Task: estimate the r²SCAN result for trigonal BaNi9 (space group P-3).
Answer: volume per atom 15.2 Å³ per atom

Task: estimate the r²SCAN result for monoclinic YCrMoN4 (space group P2/m).
Answer: volume per atom 12.6 Å³ per atom

Task: estimate the r²SCAN+rVV10 result for YInHfTe5 (space group I4mm).
Answer: volume per atom 29.1 Å³ per atom

Q: What does r²SCAN give for rhombohedral CrTiN2 (space group R-3m)?
A: The volume per atom is 9.2 Å³ per atom.

Task: estimate the r²SCAN result for Cu2HfO3 (space group C2).
Answer: volume per atom 12.0 Å³ per atom

Q: What does r²SCAN give for CaCu4Sn (space group F-43m)?
A: The volume per atom is 15.4 Å³ per atom.

Q: What does r²SCAN give for rhombohedral ordered In0.5Ga2.5N2 (space group R-3m)?
A: The volume per atom is 13.9 Å³ per atom.

Q: What does r²SCAN+rVV10 give for orthorhombic Zn4SnO5 (space group Pca2_1)?
A: The volume per atom is 13.3 Å³ per atom.

Q: What does r²SCAN+rVV10 give for orthorhombic AgC2Sb (space group Immm)?
A: The volume per atom is 16.7 Å³ per atom.

Q: What does r²SCAN give for tetragonal ScNb2Se (space group P4/nmm)?
A: The volume per atom is 20.1 Å³ per atom.

Task: estimate the r²SCAN result for orthorhombic MgNi2H3 (space group Cmce).
Answer: volume per atom 7.6 Å³ per atom

Q: What does r²SCAN give for triclinic Sn5Si (space group P-1)?
A: The volume per atom is 32.8 Å³ per atom.

Task: estimate the r²SCAN+rVV10 result for tetragonal Ru3AlSb4 (space group P-4n2).
Answer: volume per atom 18.9 Å³ per atom

Task: estimate the r²SCAN result for monoclinic Sb2TeO8 (space group P2_1/c) (no spin).
Answer: volume per atom 11.5 Å³ per atom

Q: What does r²SCAN+rVV10 give for Ga(CO3)F (space group P21/c)?
A: The volume per atom is 10.1 Å³ per atom.

Q: What does r²SCAN give for monoclinic Cu2TiO5 (space group C2)?
A: The volume per atom is 10.8 Å³ per atom.

Q: What does r²SCAN give for trigonal TaTc2O9 (space group P-3m1)?
A: The volume per atom is 12.5 Å³ per atom.

Q: What does r²SCAN give for monoclinic Ir2SiO7 (space group C2/c)?
A: The volume per atom is 9.6 Å³ per atom.

Task: estimate the r²SCAN+U+rVV10 result for Ni2Fe6O9(TeO3)2 (space group R32).
Answer: volume per atom 11.8 Å³ per atom

Task: estimate the GGA-PBEsol result for orthorhombic PdCu2Sb2 (space group Pmn2_1).
Answer: volume per atom 18.5 Å³ per atom

Task: estimate the r²SCAN+rVV10 result for orthorhombic Mg5CrAs4 (space group I2_12_12_1).
Answer: volume per atom 23.0 Å³ per atom

When GeTe (Fm-3m) is measured, the volume is 26.81 Å³/atom (diffraction).
Q: What does vdW-DF-cx give for rhombohedral germanium(II) telluride?
A: The volume per atom is 26.6 Å³ per atom.

Q: What does r²SCAN give for monoclinic Ru3O4 (space group C2/m)?
A: The volume per atom is 10.8 Å³ per atom.

Task: estimate the r²SCAN+rVV10 result for tetragonal vanadium(IV) sulfide (space group I-4m2).
Answer: volume per atom 17.8 Å³ per atom

Task: estimate the r²SCAN+rVV10 result for orthorhombic FrCsPtSb2 (space group Cmcm).
Answer: volume per atom 39.0 Å³ per atom

Q: What does r²SCAN+rVV10 give for IrWSe5 (space group P-1)?
A: The volume per atom is 21.4 Å³ per atom.

Task: estimate the r²SCAN result for Ta4Pt5Ge5 (space group I-4).
Answer: volume per atom 19.3 Å³ per atom

Task: estimate the HSE result for InAl4N5 (space group P21).
Answer: volume per atom 11.2 Å³ per atom

Q: What does r²SCAN+rVV10 give for CuAuSe (space group Cmme)?
A: The volume per atom is 19.5 Å³ per atom.

Task: estimate the HSE result for tetragonal ZrNb2O6 (space group P4_2/mnm).
Answer: volume per atom 12.1 Å³ per atom

Task: estimate the r²SCAN result for rhombohedral ordered Hf0.5Zr0.5Pt3 (space group R-3m).
Answer: volume per atom 16.2 Å³ per atom

Q: What does r²SCAN+U give for hexagonal CoPd2ZrO6 (space group P6_3/mcm)?
A: The volume per atom is 12.3 Å³ per atom.